| Formula | Symmetry | Case | measured | Functional | Result |
|---|---|---|---|---|---|
| NaTiVO4 | P21/m | - | - | HSE06 | theoretical band gap 2.40 eV |
| alpha-PtO2 | P-3m1 | compare: structure | PtO2 (P-3m1): band gap = 1.8 eV (nanostructure, quoted from Jin et al.) | RPBE | band gap in RPBE 1.61 eV |
| CoMgGe2 | Cmcm, No. 63 | - | - | r2SCAN | volume 15.1 Å³ per atom |
| Ti2ScNaO6 | R3, No. 146 | - | - | r2SCAN | volume 10.9 Å³ per atom |
| MnOF2·2H2O | C2/m, No. 12 | - | - | r2SCAN+rVV10 | net moment 0.00 μB per atom |
| MAB phase Mn2AlB2 | Cmmm | double counting: fixed, kelvin: 600 | - | PBEsol+DMFT at 600 K with a fixed double counting | magnetic ions' share of the states at the poorer edge of the gap by DMFT, taken as 0 if there is no gap or a wide band sets it 0.0 %; mean lasting moment of the Mn atoms by DMFT 0.8 μB |
| L21 AlTaFe2 | - | - | - | r2SCAN+rVV10 | energy of formation -0.30 eV per atom |
| MoAs4 | C2/c, No. 15 | - | - | r2SCAN | volume 19.8 Å³ per atom |
| BiPbPt2 | P-6m2, No. 187 | - | - | r2SCAN | volume 22.7 Å³ per atom |
| C4N2Cl8 | P-1, No. 2 | - | - | r2SCAN+D4 | density 2.02 g/cm³ |
| Y2TlF7 | Cmmm, No. 65 | - | - | r2SCAN | electronic permittivity by r2SCAN 2.41 |
| CrVO4H | Pm, No. 6 | - | - | r2SCAN+U+rVV10 | density 4.55 g/cm³ |